Computed values

WFeGe in F-43m, No. 216, temperature: 300 / Boltzmann equation in r2SCAN+rVV10 / mean phonon thermal conductivity κ_ph at 300 K calculated using r2SCAN with van der Waals corrections: 36.1 W m-1 K-1 / smallest principal value of the lattice thermal conductivity tensor at 300 K from the Boltzmann transport equation with r²SCAN: 36.13 W m-1 K-1 / ratio of maximum to minimum directional lattice thermal conductivity at 300 K from the Boltzmann transport equation with the r2SCAN functional: 1.00 / ⟨Γ/ω⟩ (phonon BTE, r2SCAN, 300 K): 0.41 % / coherence fraction κ_C/(κ_P + κ_C) at 300 K from r2SCAN BTE calculations: 0.13 %
quartz-type boron phosphate in P3121, No. 152, temperature: 300 / Boltzmann equation in r2SCAN+rVV10 / mean phonon thermal conductivity κ_ph at 300 K calculated using r2SCAN with van der Waals corrections: 16.0 W m-1 K-1 / smallest principal value of the lattice thermal conductivity tensor at 300 K from the Boltzmann transport equation with r²SCAN: 11.69 W m-1 K-1 / ratio of maximum to minimum directional lattice thermal conductivity at 300 K from the Boltzmann transport equation with the r2SCAN functional: 2.12 / ⟨Γ/ω⟩ (phonon BTE, r2SCAN, 300 K): 0.96 % / coherence fraction κ_C/(κ_P + κ_C) at 300 K from r2SCAN BTE calculations: 2.96 %
ScAlBr6 in R3, No. 146, temperature: 300 / Boltzmann equation in r2SCAN+rVV10 / mean phonon thermal conductivity κ_ph at 300 K calculated using r2SCAN with van der Waals corrections: 1.99 W m-1 K-1 / smallest principal value of the lattice thermal conductivity tensor at 300 K from the Boltzmann transport equation with r²SCAN: 0.67 W m-1 K-1 / ratio of maximum to minimum directional lattice thermal conductivity at 300 K from the Boltzmann transport equation with the r2SCAN functional: 3.97 / ⟨Γ/ω⟩ (phonon BTE, r2SCAN, 300 K): 3.55 % / coherence fraction κ_C/(κ_P + κ_C) at 300 K from r2SCAN BTE calculations: 6.29 %
ZnInGaSnP4 in I-4, No. 82, temperature: 300 / Boltzmann equation in r2SCAN+rVV10 / mean phonon thermal conductivity κ_ph at 300 K calculated using r2SCAN with van der Waals corrections: 39.6 W m-1 K-1 / smallest principal value of the lattice thermal conductivity tensor at 300 K from the Boltzmann transport equation with r²SCAN: 37.48 W m-1 K-1 / ratio of maximum to minimum directional lattice thermal conductivity at 300 K from the Boltzmann transport equation with the r2SCAN functional: 1.08 / ⟨Γ/ω⟩ (phonon BTE, r2SCAN, 300 K): 0.34 % / coherence fraction κ_C/(κ_P + κ_C) at 300 K from r2SCAN BTE calculations: 0.16 %
In2AsP in P-4m2, temperature: 300 / Boltzmann equation in r2SCAN+rVV10 / mean phonon thermal conductivity κ_ph at 300 K calculated using r2SCAN with van der Waals corrections: 38.0 W m-1 K-1 / smallest principal value of the lattice thermal conductivity tensor at 300 K from the Boltzmann transport equation with r²SCAN: 36.08 W m-1 K-1 / ratio of maximum to minimum directional lattice thermal conductivity at 300 K from the Boltzmann transport equation with the r2SCAN functional: 1.08 / ⟨Γ/ω⟩ (phonon BTE, r2SCAN, 300 K): 0.80 % / coherence fraction κ_C/(κ_P + κ_C) at 300 K from r2SCAN BTE calculations: 0.00 %
cubic aluminum antimonide, temperature: 300 / Boltzmann equation in r2SCAN+rVV10 / mean phonon thermal conductivity κ_ph at 300 K calculated using r2SCAN with van der Waals corrections: 56.2 W m-1 K-1 / smallest principal value of the lattice thermal conductivity tensor at 300 K from the Boltzmann transport equation with r²SCAN: 56.25 W m-1 K-1 / ratio of maximum to minimum directional lattice thermal conductivity at 300 K from the Boltzmann transport equation with the r2SCAN functional: 1.00 / ⟨Γ/ω⟩ (phonon BTE, r2SCAN, 300 K): 0.18 % / coherence fraction κ_C/(κ_P + κ_C) at 300 K from r2SCAN BTE calculations: 0.57 %; vs experiment: thermal conductivity 56 W/(m K) (300 K)
AlSiSe in R-3m, No. 166, temperature: 300 / Boltzmann equation in r2SCAN+rVV10 / mean phonon thermal conductivity κ_ph at 300 K calculated using r2SCAN with van der Waals corrections: 24.7 W m-1 K-1 / smallest principal value of the lattice thermal conductivity tensor at 300 K from the Boltzmann transport equation with r²SCAN: 1.95 W m-1 K-1 / ratio of maximum to minimum directional lattice thermal conductivity at 300 K from the Boltzmann transport equation with the r2SCAN functional: 18.46 / ⟨Γ/ω⟩ (phonon BTE, r2SCAN, 300 K): 0.50 % / coherence fraction κ_C/(κ_P + κ_C) at 300 K from r2SCAN BTE calculations: 0.00 %
CsKSb in Pnma, No. 62, temperature: 300 / Boltzmann equation in r2SCAN+rVV10 / mean phonon thermal conductivity κ_ph at 300 K calculated using r2SCAN with van der Waals corrections: 0.39 W m-1 K-1 / smallest principal value of the lattice thermal conductivity tensor at 300 K from the Boltzmann transport equation with r²SCAN: 0.28 W m-1 K-1 / ratio of maximum to minimum directional lattice thermal conductivity at 300 K from the Boltzmann transport equation with the r2SCAN functional: 1.69 / ⟨Γ/ω⟩ (phonon BTE, r2SCAN, 300 K): 4.64 % / coherence fraction κ_C/(κ_P + κ_C) at 300 K from r2SCAN BTE calculations: 25.90 %
WFeSi in F-43m, No. 216, temperature: 300 / Boltzmann equation in r2SCAN+rVV10 / mean phonon thermal conductivity κ_ph at 300 K calculated using r2SCAN with van der Waals corrections: 41.0 W m-1 K-1 / smallest principal value of the lattice thermal conductivity tensor at 300 K from the Boltzmann transport equation with r²SCAN: 40.68 W m-1 K-1 / ratio of maximum to minimum directional lattice thermal conductivity at 300 K from the Boltzmann transport equation with the r2SCAN functional: 1.00 / ⟨Γ/ω⟩ (phonon BTE, r2SCAN, 300 K): 0.30 % / coherence fraction κ_C/(κ_P + κ_C) at 300 K from r2SCAN BTE calculations: 0.17 %
Tb2MnVO8 in I-4m2, No. 119, temperature: 300 / Boltzmann equation in r2SCAN+rVV10 (remark: without scattering by spins) / mean phonon thermal conductivity κ_ph at 300 K calculated using r2SCAN with van der Waals corrections: 8.6 W m-1 K-1 / smallest principal value of the lattice thermal conductivity tensor at 300 K from the Boltzmann transport equation with r²SCAN: 8.03 W m-1 K-1 / ratio of maximum to minimum directional lattice thermal conductivity at 300 K from the Boltzmann transport equation with the r2SCAN functional: 1.22
LuScBr4Cl2 in C2/m, No. 12, temperature: 300 / Boltzmann equation in r2SCAN+rVV10 / mean phonon thermal conductivity κ_ph at 300 K calculated using r2SCAN with van der Waals corrections: 1.99 W m-1 K-1 / smallest principal value of the lattice thermal conductivity tensor at 300 K from the Boltzmann transport equation with r²SCAN: 0.50 W m-1 K-1 / ratio of maximum to minimum directional lattice thermal conductivity at 300 K from the Boltzmann transport equation with the r2SCAN functional: 7.98 / ⟨Γ/ω⟩ (phonon BTE, r2SCAN, 300 K): 3.27 % / coherence fraction κ_C/(κ_P + κ_C) at 300 K from r2SCAN BTE calculations: 6.27 %
Mg2SeS in R-3m, No. 166, temperature: 300 / Boltzmann equation in r2SCAN+rVV10 / mean phonon thermal conductivity κ_ph at 300 K calculated using r2SCAN with van der Waals corrections: 6 W m-1 K-1 / smallest principal value of the lattice thermal conductivity tensor at 300 K from the Boltzmann transport equation with r²SCAN: 5.95 W m-1 K-1 / ratio of maximum to minimum directional lattice thermal conductivity at 300 K from the Boltzmann transport equation with the r2SCAN functional: 1.01 / ⟨Γ/ω⟩ (phonon BTE, r2SCAN, 300 K): 1.98 % / coherence fraction κ_C/(κ_P + κ_C) at 300 K from r2SCAN BTE calculations: 3.32 %